Calculated properties

Task: estimate the DFT-PBEsol result for Si3Ge2Sn in P3m1, no. 156 ((0001) biaxial strain, ε∥ = +1%, ε⊥ = 0) (remark: without LO-TO splitting).
Answer: highest zone-center phonon 453 cm⁻¹

Task: estimate the SevenNet-0+D3(BJ) (machine-learned potential) result for RbKSn2O3 in R-3m (remark: without LO-TO splitting).
Answer: highest zone-center phonon 610 cm⁻¹

Q: What does DFT-PBEsol give for AlPO4 in I-4, no. 82 ((001) biaxial strain, ε∥ = -2.25%, ε⊥ = 0) (remark: without LO-TO splitting)?
A: The highest zone-center phonon is 1085 cm⁻¹.

Q: What does PET-OMat-S (machine-learned potential) give for Rh2ThSi2 in I4/mmm, no. 139 (-1.2% (100) biaxial strain) (remark: without LO-TO splitting)?
A: The highest zone-center phonon is 416 cm⁻¹.

Task: estimate the PET-OMat-S (machine-learned potential) result for Nb2TaP3 in P2/m, no. 10 (remark: without LO-TO splitting).
Answer: highest zone-center phonon 419 cm⁻¹

Q: What does SevenNet-0 (machine-learned potential) give for Ca2F3Cl in R3m, no. 160 (remark: without LO-TO splitting)?
A: The highest zone-center phonon is 344 cm⁻¹.

Task: estimate the PET-OMat-S (machine-learned potential) result for purple plague (Al2Au) in Fm-3m, no. 225 (+1.5% [001] uniaxial strain, lateral dimensions fixed) (remark: without LO-TO splitting).
Answer: highest zone-center phonon 225 cm⁻¹

Task: estimate the SevenNet-0 (machine-learned potential) result for Sn2Ag2Ni3Pd in Pm, no. 6 (remark: without LO-TO splitting).
Answer: highest zone-center phonon 208 cm⁻¹

Task: estimate the DFT-PBEsol result for GeSiO4 in Cmmm (-1.2% uniaxial strain along [100]) (remark: without LO-TO splitting).
Answer: highest zone-center phonon 884 cm⁻¹

Q: What does MACE-MPA-0 (machine-learned potential) give for ordered SnSi1.5Ge0.5C2 in R3m, no. 160 (remark: without LO-TO splitting)?
A: The highest zone-center phonon is 782 cm⁻¹.

Measurements on GaAs (F-43m) find a highest zone-centre phonon of 268.2 cm⁻¹ (far-infrared ellipsometry).
Task: estimate the DFT (LDA) result for SC16 GaAs in Pa-3, no. 205 (remark: doubtful; without LO-TO splitting).
Answer: highest zone-center phonon 258 cm⁻¹

Task: estimate the DFT-r2SCAN result for zinc-blende BeS in F-43m (-2% uniaxial strain along [001]) (remark: without LO-TO splitting).
Answer: highest zone-center phonon 572 cm⁻¹

Q: What does DFT-PBEsol give for Pb2Lu2O7 in C2/m, no. 12 (remark: without LO-TO splitting)?
A: The highest zone-center phonon is 779 cm⁻¹.

Q: What does GFN1-xTB (tight binding) give for Ga7P5As2 in R3m, no. 160 (remark: without LO-TO splitting)?
A: The highest zone-center phonon is 334 cm⁻¹.

Experiment gives NaCl (Fm-3m) a highest zone-centre phonon of 164 cm⁻¹ (film, far-infrared transmission).
Q: What does DFT-PBEsol give for rock-salt NaCl (keeping the AgCl lattice) (remark: without LO-TO splitting)?
A: The highest zone-center phonon is 205 cm⁻¹.

Task: estimate the MACE-MPA-0 (machine-learned potential) result for SnGeO3 in Cm (remark: without LO-TO splitting).
Answer: highest zone-center phonon 823 cm⁻¹

Task: estimate the MACE-MPA-0 (machine-learned potential) result for TaAl3O7 in C2221, no. 20 (remark: without LO-TO splitting).
Answer: highest zone-center phonon 972 cm⁻¹

Task: estimate the DFT-PBEsol result for Al5GaN3As3 in P3m1, no. 156 (remark: without LO-TO splitting).
Answer: highest zone-center phonon 705 cm⁻¹

In the lab, Ge (diamond type, Fd-3m) at ambient pressure shows a highest zone-centre phonon of 301 cm⁻¹ (Raman scattering).
Q: What does SevenNet-0 (machine-learned potential) give for BC8 Ge (at p = 1 GPa) (remark: without LO-TO splitting)?
A: The highest zone-center phonon is 191 cm⁻¹.

Experiment gives Cd0.2Hg0.8Te (alloy, F-43m) a highest zone-centre phonon of 153.7 cm⁻¹ (film, 30 K, far-infrared reflectivity).
Q: What does SevenNet-l3i5 (machine-learned potential) give for ordered Cd0.2Hg0.8Te in Imm2, no. 44 (remark: without LO-TO splitting)?
A: The highest zone-center phonon is 135 cm⁻¹.

Q: What does PET-OMat-S (machine-learned potential) give for BiFe2AsO6 in R3, no. 146 (remark: without LO-TO splitting)?
A: The highest zone-center phonon is 698 cm⁻¹.

As measured, LiBr (Fm-3m) has a highest zone-centre phonon of 171 cm⁻¹ (film, 295 K, far-infrared transmission minimum).
Task: estimate the PBE+D3(BJ) result for rock-salt LiBr in Fm-3m, no. 225 (remark: without LO-TO splitting).
Answer: highest zone-center phonon 190 cm⁻¹

Measurements on TaS2 (2H, P63/mmc) find a highest zone-centre phonon of 400 cm⁻¹ (Raman spectroscopy).
Task: estimate the DFT (LDA) result for 1T-TaS2 in P-3m1 (remark: without LO-TO splitting).
Answer: highest zone-center phonon 378 cm⁻¹

Q: What does PET-OMat-S (machine-learned potential) give for Hf6C5N in C2/m, no. 12 (remark: without LO-TO splitting)?
A: The highest zone-center phonon is 682 cm⁻¹.

Q: What does DFT-PBEsol give for ordered In0.5Al0.5Sb in I-42d, no. 122 (+3% (001) biaxial strain) (remark: without LO-TO splitting)?
A: The highest zone-center phonon is 292 cm⁻¹.

Q: What does PET-OMat-S (machine-learned potential) give for NbSiC2 in P3m1, no. 156 (remark: without LO-TO splitting)?
A: The highest zone-center phonon is 770 cm⁻¹.

Task: estimate the PET-OMat-S (machine-learned potential) result for BaScInSi2 in Cmmm (remark: without LO-TO splitting).
Answer: highest zone-center phonon 448 cm⁻¹

Task: estimate the rigid-ion Morse (force field) result for ZrCaO3 in P3m1, no. 156 (+2% (0001) biaxial strain) (remark: without LO-TO splitting).
Answer: highest zone-center phonon 687 cm⁻¹

Q: What does DFT (LDA) give for a sheet of BN (-2.4% uniaxial strain along a shortest lattice vector) (remark: without LO-TO splitting)?
A: The highest zone-center phonon is 1458 cm⁻¹.

Q: What does revPBE give for CuAl2 in P-3m1, no. 164 (remark: without LO-TO splitting)?
A: The highest zone-center phonon is 345 cm⁻¹.

Q: What does DFT-PBEsol give for sinoite (Si2N2O) (+1% (001) biaxial strain) (remark: without LO-TO splitting)?
A: The highest zone-center phonon is 1042 cm⁻¹.

Q: What does DFT-PBE give for KO4I in I41/a (remark: without LO-TO splitting)?
A: The highest zone-center phonon is 809 cm⁻¹.